{"compound": "WZ indium monophosphide", "method": "DFT (LDA)", "calculated band gap [eV]": 0.54, "measured": "InP (P63mc): band gap 1.42 eV (nanostructure, 300 K, photoluminescence)"}
{"compound": "WNb₃HfC₅", "space_group": "R3m", "system": "vanadium-for-Hf substitution, 1 in 4", "method": "r2SCAN-L", "remark": "doubtful: it includes the strain energy of another functional's geometry", "substitution energy [eV]": 1.66}